First-principles data

Calculations on rhombohedral ZnAl4As4Se (space group R3m, No. 160) with PBEsol (remark: without LO-TO splitting) yield a highest optical phonon frequency at Γ of 381 cm^-1.

Calculations on Au2SnS2Se (space group Cmc21) with r²SCAN (remark: without LO-TO splitting) yield a highest optical phonon frequency at Γ of 374 cm^-1.

With rev-vdW-DF2, we obtain for trigonal V3S3Se2Te (space group P3m1, No. 156) a formation energy per atom of -0.79 eV/atom.

With CHGNet 0.3.0 (machine-learned potential), we obtain for rhombohedral Ag6AsPO8 (space group R3, No. 146) (-4.5% biaxial strain in the (10-10) plane) an elastic strain energy of 1.805 meV per atom and an avg. in-plane stress (+ = tension) of -0.590 GPa.

With HSE06+D3, we obtain for monoclinic C7H5As (space group Pc, No. 7) a calculated electronic band gap of 3.25 eV.

Calculations on trigonal Ga6NSb5 (space group P3m1, No. 156) with HSE06 yield a DOS within ~0.4 eV of E_F of 0.082 states/eV per atom.

With r²SCAN, we obtain for tetragonal Fe4Pt4Ni (space group I4/mmm, No. 139) (at 8 GPa) a DOS within ~0.2 eV of E_F of 0.843 states/eV per atom, a spin polarization near the Fermi level of -63.40 % and a highest spin magnetic moment among all atomic sites of 3.072 Bohr magnetons.

With TM, we obtain for rhombohedral TaAl5 (space group R32, No. 155) a calculated electronic band gap of 0.00 eV.

With PBEsol+DMFT, we obtain for monoclinic Ni3SbI3 (space group Pm, No. 6) a maximum long-time d-shell magnetic moment in the paramagnetic phase of 0.826 Bohr magnetons, a maximum equal-time d-shell moment of 1.074 Bohr magnetons and a quasiparticle mass enhancement 1/Z of 4.139.

With PBEsol, we obtain for orthorhombic W2CoAg (space group Pmm2, No. 25) (at 8 GPa) a DOS within ~0.2 eV of E_F of 0.782 states/eV per atom and a mean Fermi velocity ⟨v_F⟩ of 3.347 10⁵ m/s.

With PBEsol, we obtain for orthorhombic ordered In0.5Ga0.5P0.5As0.5 (space group Pmm2, No. 25) (remark: doubtful: the gap is so narrow that the bands may be inverted) a reciprocal of the direction-averaged inverse hole effective mass of 0.067 m_0.

Calculations on CrAu4 (space group I4/m) (spins parallel) with r²SCAN yield a volume per atom of 17.1 Å³/atom.

With PBEsol, we obtain for NaScS2 (space group R-3m) (-1.5% uniaxial strain along [11-20]) a static relative permittivity of 15.3.

Calculations on monoclinic Ir2Ga5 (space group C2/c, No. 15) (-3% uniaxial strain along [010]) with PET-MAD-S 1.6 (machine-learned potential) yield a volume per atom of 16.1 Å³/atom.

Calculations on alpha-CV2 with PBEsol yield a DOS within ~0.4 eV of E_F of 0.662 states/eV per atom.

Calculations on trigonal In6N4PAs (space group P3m1, No. 156) with r²SCAN+D3(BJ) yield a calculated electronic band gap of 0.00 eV.

With PET-OMAD-S (machine-learned potential), we obtain for cubic Cr3Ge (space group Pm-3n, No. 223) (-4.5% biaxial strain in the (111) plane) a volume per atom of 11.0 Å³/atom.

Calculations on orthorhombic ZrSi2 (space group Cmcm, No. 63) (+2.25% uniaxial strain along [100]) with PBEsol (remark: doubtful: the k-mesh, or the interpolation on it, may be too coarse) yield a DOS within ~0.2 eV of E_F of 0.253 states/eV per atom.

Calculations on Fe5Sn (space group P-3m1) with PET-OMat-S (machine-learned potential) yield a lowest zone-centre optic mode frequency (negative when imaginary) of 134.5 cm^-1.

With r²SCAN, we obtain for orthorhombic FeCoPtMn5 (space group Pmm2, No. 25) (on the lattice of FeCoPtNi5) a net magnetization of 2.38 μB/atom.

With MACE-MPA-0 (machine-learned potential), we obtain for tetragonal ordered In0.75Ga0.25As0.75P0.25 (space group P4/mmm, No. 123) (+1.2% biaxial strain in the (001) plane) an elastic strain energy of 2.703 meV per atom and an avg. in-plane stress (+ = tension) of 1.600 GPa.

With r²SCAN, we obtain for rhombohedral Y3AlO6 (space group R-3, No. 148) (at 9 GPa) a volume per atom of 12.4 Å³/atom.

Calculations on α-quartz SiO2 (space group P3221, No. 154) with MACE-MPA-0+D3(BJ) (machine-learned potential) yield a volume per atom of 12.6 Å³/atom. When it is measured, the volume is 13.03 Å³/atom (diffraction).

With PBEsol, we obtain for monoclinic Ag2Al5 (space group C2/m, No. 12) a DOS within ~0.2 eV of E_F of 0.375 states/eV per atom, an arithmetic mean of the Voigt and Reuss shear moduli of 28.11 GPa, an E_VRH of 76.74 GPa, a Poisson's ratio (Hill) of 0.365, a speed of sound (longitudinal, polycrystalline) of 5.077 km/s and a transverse acoustic velocity v_T in polycrystalline form of 2.342 km/s.

With PBEsol, we obtain for monoclinic FeSe2I (space group C2/m, No. 12) a DOS within ~0.4 eV of E_F of 0.911 states/eV per atom and a highest spin magnetic moment among all atomic sites of 0.722 Bohr magnetons.

Calculations on monoclinic Co6PtNi (space group C2/m, No. 12) (-1.2% uniaxial strain along [100]) with PET-OMat-S (machine-learned potential) yield a volume per atom of 11.5 Å³/atom.

Calculations on tetragonal Ni6AgAuZn4 (space group I4/mmm, No. 139) with PET-OMat-S (machine-learned potential) yield a lowest zone-centre optic mode frequency (negative when imaginary) of 77.15 cm^-1.

With PBEsol, we obtain for weberite-type La3NbO7 (space group Pnma, No. 62) a volume per atom of 14.8 Å³/atom. In experiments on it, the volume is 14.94 Å³/atom (diffraction).

With GLLB-SC, we obtain for rhombohedral MgGa2HfO6 (space group R3, No. 146) (+3% uniaxial strain along [0001]) a calculated direct gap E_g,dir of 5.898 eV.

Calculations on Cu2CoAl3 (space group P4/mmm) with r²SCAN yield a net magnetization of 0.12 μB/atom.

With LAK, we obtain for rhombohedral SrLu2HfO6 (space group R-3, No. 148) a reciprocal of the direction-averaged inverse hole effective mass of 3.302 m_0.

Calculations on orthorhombic ordered Sn0.5Si2.5C (space group Pmm2, No. 25) (+3.6% shear strain between [010] and [100]) with vdW-DF-cx yield a DOS within ~0.2 eV of E_F of 0.290 states/eV per atom, an elastic strain energy of 3.535 meV per atom and a shear stress of 2.100 GPa.